{"formula": "VSiSb(100) surface", "sg": "P4/nmm", "case": "thickness t = 3.5 Å", "xc": "r2SCAN+SOC", "maximum local spin moment [μ_B]": 1.974, "maximum absolute local orbital moment [μ_B]": 0.017}
{"formula": "GdO2", "sg": "C2/m", "xc": "GGA-PBEsol", "maximum local spin moment [μ_B]": 6.849}
{"formula": "BeV2O6", "sg": "C2", "case": "neutral vanadium interstitial, 36-atom supercell", "xc": "SCAN+rVV10", "remark": "doubtful: differences from other cells or methods may come from unequal k-meshes, smearings or other settings", "maximum local spin moment [μ_B]": 1.177}
{"formula": "NiGaO3", "case": "(001) film, ~9 Å slab cut parallel to the {0001} planes of the hexagonal parent structure", "xc": "GGA-PBEsol", "maximum local spin moment [μ_B]": 1.356}
{"formula": "TiAu2Al(110) surface", "sg": "P4/mmm", "case": "thickness t = 8.6 Å", "xc": "GGA-PBEsol", "maximum local spin moment [μ_B]": 0.980}
{"formula": "Cu3Nb2O8", "sg": "P-1", "xc": "TASK", "remark": "not the ground state", "maximum local spin moment [μ_B]": 0.656, "measured": "ordered moment = 0.69 μB (triclinic, polar helicoidal magnetic phase, powder, for Cu, 1.6 K)"}
{"formula": "BaCrSn2F8", "sg": "P-1", "xc": "LDA+U", "maximum local spin moment [μ_B]": 3.716}
{"formula": "RbCuMnTe2", "sg": "F222", "xc": "HLE17", "maximum local spin moment [μ_B]": 4.430}
{"formula": "RbCrSe2", "sg": "R-3m", "xc": "MS0", "maximum local spin moment [μ_B]": 3.061}
{"formula": "NaLi2CrO4(100) surface", "sg": "I-42m", "case": "thickness t = 12.5 Å", "xc": "HSE06", "maximum local spin moment [μ_B]": 0.868}
{"formula": "CuSO4", "sg": "P21/m", "case": "sheet, layer number N = 1", "xc": "PBEsol+D3", "remark": "not the ground state", "maximum local spin moment [μ_B]": 0.000}
{"formula": "EuHg3", "case": "(0001) film, about 8 Å thick, with La for the outermost Eu", "xc": "GGA-PBEsol", "maximum local spin moment [μ_B]": 6.887}
{"formula": "BaV2CoO8", "sg": "P-3", "case": "(11-20) surface, 7.7 Å film", "xc": "r2SCAN+rVV10", "maximum local spin moment [μ_B]": 1.910}
{"formula": "CuSiO3", "sg": "Pmma", "xc": "r2SCAN+D3(BJ)", "remark": "not the ground state", "maximum local spin moment [μ_B]": 0.722}
{"formula": "K2MnGeF6(10-10) surface", "sg": "R-3", "case": "thickness t = 3.5 Å", "xc": "GGA-PBEsol", "maximum local spin moment [μ_B]": 3.922}
{"formula": "NpAsTe", "sg": "P4/nmm", "xc": "HISS", "maximum local spin moment [μ_B]": 3.640}
{"formula": "MgMnF4", "sg": "C2/c", "xc": "WC", "maximum local spin moment [μ_B]": 4.648}
{"formula": "TbC3O6H3", "sg": "R3m", "xc": "PBEsol+U", "maximum local spin moment [μ_B]": 5.896, "measured": "ordered moment = 8.86 μB (for Tb, 1.5 K, neutron powder diffraction in a 3 T field)"}
{"formula": "LiNbO3-type ZnSnO3", "case": "rhenium-on-zinc substitution, 1/8 substitution", "xc": "r2SCAN-L", "remark": "doubtful: differences from other cells or methods may come from unequal k-meshes, smearings or other settings", "maximum local spin moment [μ_B]": 2.262}
{"formula": "Mg3IrO6", "sg": "R-3", "xc": "SCAN+rVV10", "remark": "not the ground state", "maximum local spin moment [μ_B]": 1.663}
{"formula": "Ag2CrGaF8(010) surface", "sg": "Cmmm", "case": "thickness t = 11.4 Å", "xc": "LDA", "maximum local spin moment [μ_B]": 2.973}
{"formula": "Ni4ZnO5", "sg": "Immm", "xc": "HSE06", "remark": "not the ground state", "maximum local spin moment [μ_B]": 1.759}
{"formula": "PuBr3-type NdBr3", "xc": "r2SCAN+D3(BJ)", "maximum local spin moment [μ_B]": 3.032}
{"formula": "Mg2VBr6", "sg": "C2/m", "case": "sheet, 2 layers", "xc": "r2SCAN+D3(BJ)", "maximum local spin moment [μ_B]": 2.664}
{"formula": "LaNiO3(010) surface", "sg": "C2/c", "case": "thickness t = 5.4 Å", "xc": "HISS", "maximum local spin moment [μ_B]": 0.970}
{"formula": "Ca2VMnO7", "sg": "Cm", "xc": "PBEsol+U", "maximum local spin moment [μ_B]": 1.775}
{"formula": "Be16PO15", "sg": "Cm", "xc": "r²SCAN", "maximum local spin moment [μ_B]": 0.310}
{"formula": "CrBr2(001) surface", "sg": "P42/mnm", "case": "thickness t = 7.5 Å", "xc": "r²SCAN", "maximum local spin moment [μ_B]": 3.798}
{"formula": "CsCl-type ScCo(110) surface", "case": "thickness t = 8.7 Å", "xc": "GGA-PBEsol", "maximum local spin moment [μ_B]": 0.269}
{"formula": "PbFe2HfO6", "sg": "Amm2", "xc": "r2SCAN+rVV10", "remark": "not the ground state; doubtful: it relaxed to a cell whose proportions differ from the given one's by over 8%", "maximum local spin moment [μ_B]": 3.836}
{"formula": "MoVPt2Se8", "sg": "P2", "case": "sheet, layer number N = 1", "xc": "rVV10", "maximum local spin moment [μ_B]": 0.919}
{"formula": "ScAg2CoF7", "sg": "Imma", "xc": "r²SCAN", "remark": "not the ground state; doubtful: the run may have ended in a false, metastable or unconverged electronic or spin state", "maximum local spin moment [μ_B]": 2.657}